{"formula": "Ru2IrO6", "sg": "P-3m1", "case": "+1.6% biaxial strain in the (0001) plane", "xc": "HSE06", "DOS near E_F (about ±0.2 eV) [states/eV per atom]": 0.224}
{"formula": "PbGaPt2Ca", "sg": "P4/nmm", "xc": "v2-sregTM", "DOS near E_F (about ±0.2 eV) [states/eV per atom]": 0.501}
{"formula": "Hf5C4O", "sg": "Immm", "xc": "HSE06", "DOS near E_F (about ±0.2 eV) [states/eV per atom]": 0.142}
{"formula": "CoNi2", "sg": "C2/m", "case": "-3% uniaxial strain along [010], other dimensions held", "xc": "vdW-DF2", "DOS near E_F (about ±0.2 eV) [states/eV per atom]": 1.027, "degree of spin polarisation around E_F [%]": -69.86, "maximum site-projected spin moment [μB]": 1.564}
{"formula": "In2CuCo2", "sg": "I4/mmm", "case": "-1.2% [100] uniaxial strain", "xc": "vdW-DF2", "DOS near E_F (about ±0.2 eV) [states/eV per atom]": 0.908, "degree of spin polarisation around E_F [%]": -61.04, "maximum site-projected spin moment [μB]": 1.383}
{"formula": "Co2VSi3", "sg": "R3m", "case": "+0.5% [0001] uniaxial strain", "xc": "vdW-DF2", "DOS near E_F (about ±0.2 eV) [states/eV per atom]": 0.461}
{"formula": "Ti3ZrSi3Ge", "sg": "Pm", "case": "+5.4% shear deformation between [100] and [010]", "xc": "LDA", "DOS near E_F (about ±0.2 eV) [states/eV per atom]": 0.408}
{"formula": "Sr4Mg5La", "sg": "P4/mmm", "xc": "r²SCAN", "DOS near E_F (about ±0.2 eV) [states/eV per atom]": 0.930}
{"formula": "Cu2Gd", "sg": "Imma", "case": "-1.5% isotropic strain within the (001) plane", "xc": "HSE06", "DOS near E_F (about ±0.2 eV) [states/eV per atom]": 0.517, "degree of spin polarisation around E_F [%]": -0.77, "maximum site-projected spin moment [μB]": 7.195}
{"formula": "B2 IrTi", "case": "P = 12 GPa", "xc": "r²SCAN", "DOS near E_F (about ±0.2 eV) [states/eV per atom]": 1.638}
{"formula": "Ni4YMg", "sg": "F-43m", "case": "-1% [110] uniaxial strain", "xc": "PBEsol", "DOS near E_F (about ±0.2 eV) [states/eV per atom]": 0.852, "energy difference ΔE with respect to the unstrained lattice [meV atom⁻¹]": 0.786, "axial stress under uniaxial loading (tensile positive) [GPa]": -1.768}
{"formula": "AlZr3C", "sg": "Pm-3m", "case": "-0.5% isotropic strain within the (001) plane", "xc": "PBEsol", "DOS near E_F (about ±0.2 eV) [states/eV per atom]": 0.436, "energy difference ΔE with respect to the unstrained lattice [meV atom⁻¹]": 1.142, "mean biaxial stress (tension positive) [GPa]": -1.715}
{"formula": "Ni2YB2", "sg": "Fddd", "case": "+2% [001] uniaxial strain", "xc": "r²SCAN", "DOS near E_F (about ±0.2 eV) [states/eV per atom]": 0.555, "energy difference ΔE with respect to the unstrained lattice [meV atom⁻¹]": 1.763, "axial stress under uniaxial loading (tensile positive) [GPa]": 1.945}
{"formula": "PdFe5Cu2", "sg": "Imm2", "xc": "PBEsol", "DOS near E_F (about ±0.2 eV) [states/eV per atom]": 0.898, "degree of spin polarisation around E_F [%]": -54.08, "maximum site-projected spin moment [μB]": 2.646}
{"formula": "CuMg2", "sg": "P4/mmm", "xc": "rSCAN", "DOS near E_F (about ±0.2 eV) [states/eV per atom]": 0.364, "Fermi velocity averaged over the Fermi surface [10⁵ m/s]": 9.659}
{"formula": "VFeO4", "sg": "Cmmm", "observed": "VFeO4 (P-1): ordered moment = 4.51 μB (for Fe, the largest of three sites, along the ellipse's major axis, at 2 K, by neutron diffraction)", "xc": "BLYP", "remark": "doubtful", "DOS near E_F (about ±0.2 eV) [states/eV per atom]": 0.737, "degree of spin polarisation around E_F [%]": -68.39, "maximum site-projected spin moment [μB]": 1.459}